Calculated properties

Within r2SCAN meta-GGA, CsRuO4(O2)Cl (space group P21, No. 4) is found to have a cell volume per atom of 19.9 Å³ per atom.
Within r2SCAN meta-GGA, MnPd2Al6 (space group I4/mmm) is found to have a cell volume per atom of 17.2 Å³ per atom.
Within DFT (PBEsol), B2 TiZn (space group Pm-3m) is found to have a cell volume per atom of 14.9 Å³ per atom.
Within r2SCAN meta-GGA, LiAl2PN4 (space group I-42m, No. 121) is found to have a cell volume per atom of 9.8 Å³ per atom.
Within HSE06 hybrid DFT, NbSbO4 (space group P21/c, No. 14) is found to have a cell volume per atom of 13.7 Å³ per atom. When NbSbO4 (Pna21) is measured, the volume is 13.47 Å³/atom (diffraction).
Within r2SCAN+rVV10, La2GeTe4 (space group P21/m, No. 11) is found to have a cell volume per atom of 33.1 Å³ per atom.
niobium iridium tetratelluride (space group Pmn21, No. 31) (no spin) was studied in r2SCAN+rVV10, where its cell volume per atom equals 26.6 Å³ per atom.
Within r2SCAN+rVV10, the aluminum molybdenum oxide Al2MoO6 (space group P21/c, No. 14) is found to have a cell volume per atom of 9.9 Å³ per atom.
Within r2SCAN meta-GGA, the Pr-Zn-In compound Pr2ZnIn (space group Fm-3m, No. 225) is found to have a cell volume per atom of 27.9 Å³ per atom.
Within r2SCAN+rVV10, Li5AsO (space group Pna21, No. 33) is found to have a cell volume per atom of 12.7 Å³ per atom.
the iron gallium germanide Fe5GaGe2 (space group I4/mmm, No. 139) was studied in r2SCAN meta-GGA, where its cell volume per atom equals 12.9 Å³ per atom.
the copper iridium oxide Cu4IrO4 (space group Fmmm, No. 69) was studied in r2SCAN meta-GGA, where its cell volume per atom equals 11.0 Å³ per atom.
Within r2SCAN+rVV10, the sodium strontium tin selenide Na2SrSnSe4 (space group I-42m, No. 121) is found to have a cell volume per atom of 28.4 Å³ per atom.
SiB2CS2 (space group P3m1, No. 156) was studied in r2SCAN+rVV10, where its cell volume per atom equals 12.7 Å³ per atom.
Within r2SCAN+U, the cobalt manganese fluoride CoMnF6 (space group P-1, No. 2) is found to have a cell volume per atom of 11.9 Å³ per atom.
Sr2GeO3 (space group P21/c, No. 14) was studied in r2SCAN meta-GGA, where its cell volume per atom equals 16.9 Å³ per atom.